Cu2AlGaO4 in #162 by vdW-DF-C09 (remark: doubtful) -> mh* (harmonic average over directions) 4.227 m_e
27R-SiC in R3m by Vashishta (force field) -> average volume per atom 10.3 Å³/atom [measured: volume = 10.34 Å³/atom (27-layer polytype, diffraction)]
W2Ta in I4/mmm by EAM (force field) -> average volume per atom 16.4 Å³/atom
Fe7Co4Mn3 in #123 by PBE -> magnetic moment per atom 2.03 Bohr magnetons per atom
ordered In0.25Ga0.75S in #156 by PET-OMAD-S+D3(BJ) (machine-learned potential) -> VRH shear modulus G 22.23 GPa, Young's modulus (Voigt–Reuss–Hill average) 55.95 GPa, stiffness matrix element C11 106.7 GPa, stiffness matrix element C12 33.07 GPa, stiffness matrix element C13 15.78 GPa, stiffness matrix element C33 43.94 GPa
CsPbHBr2 in P4/mmm by LDA -> formation enthalpy -1.02 eV/atom
ScInNb2S4Se4, two-dimensional (2D) nanosheet, isotropic in-plane strain of +2% by r²SCAN -> elastic strain energy 5.305 meV per atom, mean normal membrane stress (tension positive) 1.147 N/m
ordered Sn0.5Ge0.5 in #187 by PBEsol -> average volume per atom 28.5 Å³/atom
Ta2VTiSi4 in #25 by PBEsol -> average volume per atom 14.7 Å³/atom
Pt3TeS2Se3, two-dimensional (2D) nanosheet by PBE0@PBE -> calculated min. direct gap 2.810 eV
MoVS2Se2 in P-6m2 by PBE+D3(BJ) -> unit-cell parameter a 3.207 Å, cell length c 12.26 Å, density 5.613 g/cc, avg. NN distance rNN 2.436 Å, shortest V–X distance (X in the first shell) 2.461 Å, largest V–ligand distance in the first coordination shell 2.461 Å
In2Ga3As5 in C2, -1.2% uniaxial strain along [100] by SevenNet-l3i5 (machine-learned potential) -> elastic strain energy 0.768 meV per atom, axial stress under uniaxial loading (tensile positive) -0.780 GPa
rhombohedral tetraaluminium tricarbide, [0001] axis strained uniaxially by +2% by PBEsol -> elastic strain energy 4.973 meV per atom, axial stress under uniaxial loading (tensile positive) 6.792 GPa
orthorhombic barium metatitanate, -0.75% biaxial strain parallel to (010) by LDA -> calculated E_gap 2.02 eV [measured: unstrained BaTiO3 (phase not stated): band gap = 3.41 eV (polycrystal, thermal gap extrapolated to 0 K from high-temperature redox enthalpies, high-temperature equilibrium conductivity)]
GeSi2O6 in #21, [100] axis strained uniaxially by -0.5% by MACE-MPA-0 (machine-learned potential) -> elastic strain energy 0.145 meV per atom, axial stress under uniaxial loading (tensile positive) -0.628 GPa
rock salt scandium(III) nitride by PET-OMAD-S (machine-learned potential) -> formation enthalpy -2.11 eV/atom [measured: formation enthalpy = -75 kcal/mol (298 K)]
Cs3RbLi2In2I12 in #160 by PET-MAD-S 1.6 (machine-learned potential) -> formation enthalpy -1.41 eV/atom
stannite-type CuZn2GaS4, [001] axis strained uniaxially by +2% by PBE+D3(BJ) -> electron band mass 0.16 m_e
ZrCd3 in #221 by LDA -> D(E) averaged from about 0.2 eV below to about 0.2 eV above EF 0.765 states/eV per atom, Fermi-surface average of vF 4.052 10⁵ m/s
KAlMo2O8 (potassium aluminium molybdate) in #164, -1.2% biaxial strain parallel to (0001) by LDA (remark: doubtful) -> mh* (harmonic average over directions) 2.489 m_e
α-cristobalite silicon(IV) oxide by PBEsol -> lowest zone-center optical phonon frequency (negative if imaginary) 45.20 cm^-1, orientationally averaged electronic relative permittivity εr,∞ 2.254 [measured: electronic permittivity = 2.2 (along c)]
In4NP2As in #38, 8 GPa by PBEsol -> calculated E_gap 0.00 eV
Sc3BSn in #221, cell parameters taken from Sc3BPb by PET-MAD-S 1.6 (machine-learned potential) -> lowest zone-center optical phonon frequency (negative if imaginary) 121.5 cm^-1
W2Mo2S3Se5 in #156, -3% biaxial strain parallel to (0001) by LDA -> calculated E_gap 0.57 eV
PtGe2 in Pnnm by PET-OMAD-S (machine-learned potential) -> formation enthalpy -0.39 eV/atom
LiLaV2O7 in I-4m2 by r²SCAN -> average volume per atom 11.7 Å³/atom
ordered SnS0.5Se1.5 in #10, +3.6% biaxial strain parallel to (001), zero out-of-plane strain by HSE06@PBE (remark: doubtful) -> calculated min. direct gap 1.011 eV
ordered Sn0.5Ge0.5Se in #26, -1.5% biaxial strain parallel to (001) by LDA -> mh* (harmonic average over directions) 0.301 m_e
WNi2Al in #225, 16 GPa by PET-OMAD-S (machine-learned potential) -> average volume per atom 11.7 Å³/atom
MgFeO2 in #166 by PBEsol -> unit-cell parameter a 2.955 Å, cell length c 15.02 Å, density 4.920 g/cc, avg. NN distance rNN 2.098 Å, shortest Mg–X distance (X in the first shell) 2.079 Å, largest Mg–ligand distance in the first coordination shell 2.079 Å
BaSrTi2O6 in P4/mmm, -0.75% biaxial strain in the (100) plane by PBE (remark: doubtful) -> mh* (harmonic average over directions) 1.100 m_e
InAl2P3 in Cmc21, -2.25% biaxial strain in the (001) plane by PBE -> mh* (harmonic average over directions) 0.369 m_e, elastic strain energy 12.24 meV per atom, average in-plane normal stress (+ tensile, − compressive) -3.980 GPa